MgSiN2 (P-6m2, hexagonal)
functional: GGA-PBEsol
atomic volume: 10 Å3/atom

Ca2Ge (P63/mmc), at 2 GPa
functional: GGA-PBEsol
atomic volume: 25 Å3/atom
expt.: Ca2Ge (P63mc) at ambient pressure: volume = 31.39 Å³/atom (diffraction)

Bi2PbTe4 (I-4m2, tetragonal), under an applied pressure of 6 GPa
functional: r2SCAN meta-GGA
atomic volume: 32 Å3/atom

Al3Ga3N5As (Cm, monoclinic), -1% biaxial strain parallel to (001)
functional: MACE-MPA-0 (machine-learned potential)
atomic volume: 13 Å3/atom